Calculated properties

B2Ir3Tb (P6/mmm, No. 191) by DFT-r2SCAN => a-axis resistivity at 300 K 75 μΩ·cm, resistivity ρc at T = 300 K 27 μΩ·cm
Hf3Ge2 (P4/mbm) by PBEsol + SOC => a-axis resistivity at 300 K 46 μΩ·cm, resistivity ρc at T = 300 K 34 μΩ·cm; vs expt.: resistivity 110 μΩ cm (polycrystal, 293 K, four-probe)
GaIrTa (P-62m, No. 189) by PBEsol + SOC => a-axis resistivity at 300 K 77 μΩ·cm, resistivity ρc at T = 300 K 35 μΩ·cm
Ge2NdPd (Cmcm, No. 63) by DFT-r2SCAN => a-axis resistivity at 300 K 24 μΩ·cm, b-axis resistivity at 300 K 58 μΩ·cm, resistivity ρc at T = 300 K 26 μΩ·cm
LaNi2ScSi2 (P-3m1, No. 164) by DFT-r2SCAN => a-axis resistivity at 300 K 29 μΩ·cm, resistivity ρc at T = 300 K 42 μΩ·cm
ZrNbP (Pnma) by DFT-r2SCAN => a-axis resistivity at 300 K 34 μΩ·cm, b-axis resistivity at 300 K 43 μΩ·cm, resistivity ρc at T = 300 K 33 μΩ·cm
CuO4Sr2 (I4/mmm, No. 139) by DFT-r2SCAN => a-axis resistivity at 300 K 22 μΩ·cm, resistivity ρc at T = 300 K 620 μΩ·cm
In2Pd8S (P4/mmm, No. 123) by DFT-r2SCAN => a-axis resistivity at 300 K 26 μΩ·cm, resistivity ρc at T = 300 K 31 μΩ·cm
Ir3MoTi4 (I4/mmm, No. 139) by DFT-r2SCAN => a-axis resistivity at 300 K 28 μΩ·cm, resistivity ρc at T = 300 K 50 μΩ·cm
Fe3Ir4 (I4/mmm, No. 139) by DFT-PBEsol => a-axis resistivity at 300 K 21 μΩ·cm, resistivity ρc at T = 300 K 46 μΩ·cm
CaCoIrSi2 (I-4m2, No. 119) by PBEsol + SOC => a-axis resistivity at 300 K 16 μΩ·cm, resistivity ρc at T = 300 K 9.5 μΩ·cm
Al5Mn2Sc (I4/mmm, No. 139) by DFT-PBEsol => a-axis resistivity at 300 K 16 μΩ·cm, resistivity ρc at T = 300 K 100 μΩ·cm
NiIrZn2 (P4/mmm) by DFT-r2SCAN => a-axis resistivity at 300 K 4.3 μΩ·cm, resistivity ρc at T = 300 K 5.9 μΩ·cm
As4Ta5 (I4/m, No. 87) by PBEsol + SOC => a-axis resistivity at 300 K 72 μΩ·cm, resistivity ρc at T = 300 K 36 μΩ·cm
IrSi3Y (I4mm, No. 107) by DFT-r2SCAN => a-axis resistivity at 300 K 26 μΩ·cm, resistivity ρc at T = 300 K 24 μΩ·cm
ordered Hf0.5Ti0.5N (I4_1/amd, No. 141) by DFT-r2SCAN => a-axis resistivity at 300 K 24 μΩ·cm, resistivity ρc at T = 300 K 32 μΩ·cm
TaPt3 (Pmmn) by PBEsol + SOC => a-axis resistivity at 300 K 33 μΩ·cm, b-axis resistivity at 300 K 38 μΩ·cm, resistivity ρc at T = 300 K 96 μΩ·cm
FeGaMn (Pnma, No. 62) by DFT-PBEsol => a-axis resistivity at 300 K 41 μΩ·cm, b-axis resistivity at 300 K 20 μΩ·cm, resistivity ρc at T = 300 K 20 μΩ·cm
Li2AgSn2 (I41/amd) by DFT-r2SCAN => a-axis resistivity at 300 K 14 μΩ·cm, resistivity ρc at T = 300 K 22 μΩ·cm
Co3SnGe2 (P6/mmm) by DFT-r2SCAN => a-axis resistivity at 300 K 55 μΩ·cm, resistivity ρc at T = 300 K 3.4 μΩ·cm
NdPt5 (P6/mmm, No. 191) by DFT-r2SCAN => a-axis resistivity at 300 K 30 μΩ·cm, resistivity ρc at T = 300 K 15 μΩ·cm
As2Sc3Te (P6_3/mmc, No. 194) by DFT-r2SCAN => a-axis resistivity at 300 K 14 μΩ·cm, resistivity ρc at T = 300 K 420 μΩ·cm
FePd6Zr (P4/mmm, No. 123) by DFT-PBEsol => a-axis resistivity at 300 K 8.9 μΩ·cm, resistivity ρc at T = 300 K 21 μΩ·cm
Al6BaCu (P4/mmm, No. 123) by DFT-r2SCAN => a-axis resistivity at 300 K 14 μΩ·cm, resistivity ρc at T = 300 K 37 μΩ·cm